DFT results

Compound	Space group	System	Functional	Result	experimental value
1T-TiS2	P-3m1	+1% uniaxial strain along [11-20]	r2SCAN+rVV10	calculated E_gap 0.15 eV	unstrained TiS2 (CdI2 type, P-3m1): band gap 0.3 eV (single crystal)
AgInTe2	P-4m2	-	DFT-PBEsol	C44 19.60 GPa; Poisson's ratio (Hill) 0.359; longitudinal acoustic velocity (polycrystalline average) 3.247 km/s; speed of sound (shear waves, polycrystal) 1.522 km/s; θD^el 159.1 K	AgInTe2 (chalcopyrite, I-42d): Debye temperature 156 K (calorimetric, 0 K value, low-temperature specific heat); AgInTe2 (diamond-like, I-42d): longitudinal speed of sound 3.159 km/s (ceramic, ultrasonic resonance interference), transverse speed of sound 1.516 km/s (ceramic, ultrasonic resonance interference)
Cs2TiF6	P-3m1, no. 164	-	DFT-r2SCAN	wavenumber of the lowest-lying optical phonon at the Brillouin zone centre (negative if imaginary) 56.93 cm⁻¹; mean electronic dielectric constant ε∞ 2.359; directionally averaged long-wavelength refractive index 1.536; birefringence (ne − no) -0.029	-
K2GeH6	Fm-3m, no. 225	-	DFT-PBEsol	bulk modulus K 20 GPa	-